{"compound": "Zn5Te4S", "space_group": "No. 82", "method": "HSE", "theoretical band gap [eV]": 2.38}
{"compound": "PrSr2SbO6", "space_group": "No. 225", "method": "HSE", "remark": "4f levels left out", "theoretical band gap [eV]": 5.06}
{"compound": "In5CoSm", "space_group": "No. 123", "method": "r²SCAN", "remark": "4f levels left out", "theoretical band gap [eV]": 0.00}
{"compound": "Bi8Pd3Co", "space_group": "No. 10", "method": "r2SCAN+rVV10", "theoretical band gap [eV]": 0.00}
{"compound": "AlScN2", "space_group": "No. 26", "method": "HSE", "theoretical band gap [eV]": 4.26}
{"compound": "Al5As3S3", "space_group": "No. 25", "method": "evGW0", "theoretical band gap [eV]": 2.97}
{"compound": "B2 calcium oxide", "experiment": "CaO (Fm-3m): band gap = 7.0 eV", "method": "HSE", "theoretical band gap [eV]": 4.48}
{"compound": "Cs2TeO3", "space_group": "P321", "method": "HSE", "theoretical band gap [eV]": 4.71}